First-principles data

HSE06 run on BaBi₂Mn₂ [I4/mmm, No. 139] (remark: not the ground state) finished: theoretical band gap = 0.00 eV
r2SCAN+SOC run on (1 1 0) Cu₂MoPt₃ surface [P4/mmm, No. 123], film thickness 11.7 Å finished: theoretical band gap = 0.00 eV
PBEsol run on F₄HNa₅ [C2/m, No. 12] finished: theoretical band gap = 4.14 eV
r2SCAN+rVV10 run on RuIrNi2Al4 [R-3m] finished: theoretical band gap = 0.00 eV
HSE06+D3 run on Pt₂S₂Se₄Sn [C2/m, No. 12], 2D sheet, 1L nanosheet finished: theoretical band gap = 2.26 eV
HSE06 run on CuLaMgP₂ [P3m1, No. 156] finished: theoretical band gap = 1.14 eV
BLYP run on (101̄0) CdCo₂F₆ surface [P3̄1m, No. 162], film thickness 13.4 Å finished: theoretical band gap = 0.25 eV
r2SCAN run on IrNb₂Ta₂ [Fmmm, No. 69] finished: theoretical band gap = 0.00 eV
HSE06 run on AlCaSiZn₂ [Imm2, No. 44] finished: theoretical band gap = 0.00 eV
HSE03 run on (1 1 0) CuIrTi₄ surface [P4/mmm, No. 123], film thickness 6.4 Å finished: theoretical band gap = 0.00 eV
GW (G₀W₀@PBE) run on Cd₃SSe₂Te₃Zn₃ [Cm, No. 8] finished: theoretical band gap = 1.10 eV
HSE06 run on ordered In₀.₇₅Ga₀.₂₅As [P3m1, No. 156] finished: theoretical band gap = 0.35 eV [expt.: In0.75Ga0.25As (alloy, F-43m): band gap = 0.57 eV (13 K, photoluminescence)]